Computed values

[PW91] V (space group Im3̄m, cubic): density of states within about 0.4 eV of the Fermi level = 1.580 states/eV per atom, Drude plasma energy (mean over directions) = 8.446 eV, resistivity times mean free path, ρλ (mean over directions) = 3.344 10⁻¹⁶ Ω m² [measured: plasma energy 5.2 eV]
[DFT (PBE)] GeSiS₂Se₂ (space group P1, triclinic), substitutional bromine impurity at the selenium site, 1 in 12: lattice constant a = 5.743 Å, lattice constant b = 6.112 Å, lattice constant c = 6.185 Å, mean distance from the doped site to its 2 nearest neighbours = 2.631 Å, change in volume per atom = 2.411 %
[DFT (PBEsol)] Ta₂AsP (space group Imm2, orthorhombic), (010) face, 3.4 Å film: ionization potential = 4.9 eV
[DFT-LDA] LiF, (001) film, about 10 Å thick: ionization potential = 8.0 eV
[DFT (r2SCAN)] Y2CH2 (space group P-3m1), (11-20) surface, 7.3 Å film (remark: doubtful: it includes the strain energy of another functional's geometry): surface energy = 1.6 J/m2
[DFT (r2SCAN)] L12 MnPt3 (space group Pm-3m), (111) surface, 9.1 Å film: magnetic moment = 1.2 μB/atom
[DFT (PBE)] WMoO₆ (space group Pmn2₁, orthorhombic), sheet, 1 layer (remark: doubtful): electron affinity = 7.0 eV
[MACE-MPA-0+D3(BJ) (machine-learned potential)] cubic CaZrO₃ (space group Pm3̄m, cubic): volume = 14 Å³/atom [measured: volume 12.99 Å³/atom (diffraction)]
[DFT (r2SCAN)] Co₄SiGe₃ (space group R3, rhombohedral) (remark: doubtful): shear modulus (Hill average) = 95.20 GPa, Young's modulus (Hill average) = 244.7 GPa, Poisson's ratio (Hill average) = 0.285, longitudinal speed of sound in a polycrystal = 6.067 km/s, transverse speed of sound in a polycrystal = 3.327 km/s, elastic Debye temperature = 487.5 K
[DFT (PBE)] BaCaF₂Cl₂ (space group Imma, orthorhombic): mean electronic relative permittivity = 2.925, long-wavelength refractive index (mean over directions) = 1.710
[DFT (PBEsol)] Li₂CrF₆ (space group P4₂/mnm, tetragonal): volume = 10 Å³/atom [measured: Li2CrF6 (P21/c): volume 10.38 Å³/atom (diffraction)]
[GLLB-SC] Rb4HCl3 (space group P4/mmm): computed smallest direct gap = 7.700 eV
[DFT (PBEsol)] Co₂PtCu₂Al₅ (space group P4mm, tetragonal), neutral missing aluminum atom (site 1 of 5), 40-atom cell, from the pure elements: formation energy = 2.2 eV
[DFT (r2SCAN)] IrPd₂NiGe₂ (space group P2₁/m, monoclinic), neutral antisite iridium on the palladium sublattice (7-fold site), 24-atom cell: density of states within about 0.4 eV of the Fermi level = 0.435 states/eV per atom
[HSE06@PBE] AlGaAs2 (space group P3m1), (11-20) surface, 4.0 Å film: computed band gap = 2.6 eV
[HSE06@PBE] Ge2SiN4 (space group Pm): computed widest gap near the Fermi level = 4.202 eV, computed gap between filled and empty levels = 4.202 eV